B1WC gives ZrRuFeGe in F-43m a volume of 14 Å³ per atom.

DFT (LDA) gives Pd<sub>3</sub>Cd in Pm-3m a volume of 15 Å³ per atom.

SCAN predicts that BaCaTe2 in P4/mmm has a volume of 39 Å³ per atom.

MACE-MPA-0 (machine-learned potential) gives Ti3TaTl2C2 in P3m1 (at 1.5 GPa) a volume of 16 Å³ per atom.

optB88-vdW gives Rb2LiCdF6 in Fm-3m (+0.5% biaxial strain in the (001) plane) a volume of 15 Å³ per atom.

DFT-PBEsol gives CrRhPd6 in P4/mmm (-2% biaxial strain in the (110) plane) (remark: doubtful) a volume of 14 Å³ per atom.

DFT (r2SCAN) predicts that Cr<sub>3</sub>Pt<sub>12</sub>Al in P4/mmm has a volume of 15 Å³ per atom.

PET-MAD-S 1.6 (machine-learned potential) gives AgAuTl<sub>2</sub>Te<sub>8</sub> in P-1 a volume of 32 Å³ per atom.

PET-MAD-S 1.6 (machine-learned potential) gives Pd<sub>3</sub>Zn<sub>2</sub>In in P4/mmm a volume of 15 Å³ per atom.

DFT-PBEsol predicts that Ca2Mg2SiGe in P21/m has a volume of 23 Å³ per atom.

rVV10 gives C7H9NO2S in P1 (at 2 GPa) (remark: doubtful: the cell isn't fully relaxed) a volume of 9 Å³ per atom. Measurements on C7H9NO2S (P1) at ambient pressure find a volume of 10.14 Å³/atom (295 K, diffraction).

vdW-DF2 gives Ti3Sn in Pm-3m (+1.6% biaxial strain in the (001) plane) a volume of 19 Å³ per atom.